Formula & Symmetry & System & Functional & Remark & Calculated min. direct gap [eV] & measured \\
\hline
CaZrSe3 & Pnma & on the lattice of SrZrSe3 & HSE06 & - & 1.247 & - \\
Ga$_2$BP$_2$As & I-4m2, no. 119 & - & HSE06 & - & 1.216 & - \\
Cu2GeTe3 & Cc & - & HSE06 & doubtful & 0.311 & - \\
WPbO$_4$ & P2$_1$3, no. 198 & - & HSE06 & - & 5.710 & WPbO4 (I41/a): optical gap = 4.2 eV (room-temperature reflectance maximum) \\
Na$_2$ScCoO$_4$ & P2/m, no. 10 & - & r2SCAN & - & 1.492 & - \\
BaAl$_2$ZrO$_6$ & R32, no. 155 & - & r2SCAN & - & 3.513 & - \\
Ag$_6$AsPS$_8$ & Pm, no. 6 & on the lattice of Ag6AsPSe8 & GW (G₀W₀@r²SCAN) & - & 1.640 & - \\
Sc$_2$O$_3$ & R-3c, no. 167 & - & GW (G₀W₀@r²SCAN) & - & 6.771 & Sc2O3 (Ia-3): band gap = 5.9 eV (single crystal) \\